Computed values

r²SCAN gives AgCu8 [Immm] a magnetic moment of 0.0 μB per atom.
r²SCAN predicts that the (001) surface of Hf3TaGa2 [Fmm2] has a surface energy of 2.5 J/m².
r²SCAN gives VLiCs2O4 [Cmc2_1] a bulk modulus of 33 GPa.
r²SCAN gives BeMgSe2 [Pna2_1] a density of 3.71 g/cm³ and a cohesive energy of 3.81 eV/atom.
r2SCAN+rVV10 predicts that SeS7 [P-1] has a volume of 26 Å³ per atom.
r²SCAN predicts that FeCo3Al2 [P-3m1] has a formation energy of -0.4 eV per atom.
r²SCAN predicts that Ni5Y [P6/mmm] has a bulk modulus of 164 GPa.
r²SCAN predicts that Ru3MnTi4 [P4/mmm] (no spin) has a bulk modulus of 221 GPa.
HSE06 gives ordered ZnSe0.8S0.2 [R3m] a calculated least direct gap of 2.37 eV, a calculated band gap with spin-orbit coupling of 2.23 eV, a density of 4.97 g/cm³ and an energy above competing phases of 8 meV/atom. In experiments on ZnSe0.8S0.2 (P63mc), the band gap is 2.84 eV (nanostructure, UV-vis absorption edge).
r²SCAN predicts that NiYP2 [Pnma] (no spin) has a formation energy of -1.1 eV per atom.
r²SCAN predicts that MgB4 [Pnma] has a density of 2.53 g/cm³, an energy above competing phases of -7 meV/atom and a cohesive energy of 5.47 eV/atom. Measurements on MgB4 (Pnma) find a density of 2.495 g/cm³ (pycnometry).
r²SCAN gives CuAu-ordered GaSb0.5As0.5 a calculated band gap of 0.3 eV. Experiment gives GaSb0.5As0.5 (alloy, F-43m) a band gap of 0.81 eV.
r²SCAN gives V3Ti2C4 [C2/m] a density of 5.27 g/cm³, an energy above competing phases of 34 meV/atom, a cohesive energy of 6.74 eV/atom and a states at Fermi level of 0.27 per eV per atom.
r2SCAN+D4 predicts that PtC8S4F12 [P2_1/c] has a magnetic moment of 0.0 μB per atom.
derived from G0W0 from HSE06 gives α-ZnP2 a widening of HSE06's gap by G0W0 of 0.29 eV.
r²SCAN gives Y2P4O13 [C222_1] a density of 3.23 g/cm³, an energy above competing phases of 7 meV/atom and a cohesive energy of 6.00 eV/atom.
r2SCAN with independent particles and G0W0's gap, at long wavelengths predicts that WMg3N4 [Pmn2_1] (gap: G0W0, wavelength: 589, thickness: 500) has a long-wave refractive index by independent particles of 2.14 and a long-wave birefringence by independent particles of 0.029.
HSE06 gives AlMgLa3CaO8 [Amm2] a magnetic moment of 0.0 μB per atom.
r²SCAN predicts that WCaO4 [P2/c] has a density of 6.27 g/cm³, an energy above competing phases of 33 meV/atom and a cohesive energy of 6.41 eV/atom. Experimentally, WCaO4 (scheelite, I41/a) has a density of 6.1 g/cm³ (single crystal).
r²SCAN predicts that FeNdSi3 [I4mm] has a volume of 16 Å³ per atom.
evGW0 from r2SCAN predicts that CH4 [I-43m] has a least direct gap by evGW0 of 13.01 eV.
r2SCAN+DMFT on the frontier bands at 600 K, paramagnetic predicts that Mg4VO5 [I4/m] has a gap of the paramagnet by DMFT on the frontier bands of 6.3 eV and a lasting local moment by DMFT on the frontier bands of 3 μB.
r2SCAN+rVV10 predicts that V5Te8 [C2/m] has a volume of 25 Å³ per atom.
r2SCAN+U predicts that double perovskite CuSr2TeO6 has a bulk modulus of 134 GPa.